Calculations on ScNi5 [P6/mmm] with r2SCAN meta-GGA yield a volume of 12 Å³ per atom. Experiment gives it a volume of 12.34 Å³/atom (diffraction).